Calculated properties

Calculations on mitrofanovite Pt3Te4 (No. 166) (under biaxial strain of +1.6% in the (0001) plane, other dimensions fixed) with LAK yield a density of electronic states g(E) within roughly 0.2 eV on either side of the Fermi level of 0.312 states/eV per atom.
Calculations on 2H-PbI2 (P-3m1) (-2.25% biaxial strain in the (0001) plane) with GW (G₀W₀@LDA) yield a calculated direct band gap of 3.130 eV. Experiment gives unstrained PbI2 (P-3m1) a band gap of 2.4 eV.
With PBE, we obtain for NbSi4C5 (No. 119) a formation energy from the elements of -0.1 eV per atom.
Calculations on CoNi2Al3 (P4/mmm) (+2% biaxial strain in the (001) plane) with PBEsol yield a strain along the (001) plane normal of -2.089 %.
Calculations on rocksalt PbSe (No. 225) (-3% uniaxial deformation along [111], cell otherwise fixed) with GW (G₀W₀@PBE) yield a calculated E_gap of 0.3 eV. In the lab, unstrained PbSe (cubic, Fm-3m) shows a band gap of 0.28 eV (direct).
With rev-vdW-DF2, we obtain for TaSnSe4 (No. 164) (same cell size and shape as VSnSe4) a density of electronic states g(E) within roughly 0.2 eV on either side of the Fermi level of 0.337 states/eV per atom.
With PBE, we obtain for Ga2AlP3 (I-4m2) an atomic volume of 21 Å^3/atom.
Calculations on Pt3PdGe2Si2 (Pm) (+0.8% uniaxial strain along [100]) with PBEsol yield a density of electronic states g(E) within roughly 0.2 eV on either side of the Fermi level of 0.247 states/eV per atom, an energy difference ΔE with respect to the unstrained lattice of 0.439 meV atom⁻¹ and a uniaxial tensile stress (negative in compression) of 1.218 GPa.
With PBEsol, we obtain for MnNiAsBr (No. 156) (at 4 gigapascals) a net magnetization of 0.7 μB per atom.
Calculations on ordered Hf0.25Ti0.75Si (No. 11) (P21/m ordering, 30% unlike pairs) with r²SCAN yield a density of electronic states g(E) within roughly 0.4 eV on either side of the Fermi level of 0.353 states/eV per atom.
Calculations on delta′-NbN (+1% uniaxial deformation along [0001]) with PET-OMAD-S (machine-learned potential) yield an atomic volume of 11 Å^3/atom. Measurements on unstrained NbN (P63/mmc) find a volume of 10.55 Å³/atom (diffraction).
With HSE06@PBE, we obtain for a 2D sheet of ordered MoS0.5Se1.5 (uniaxial strain εxx = +1.6%, x ∥ shortest lattice vector) a calculated direct band gap of 2.066 eV.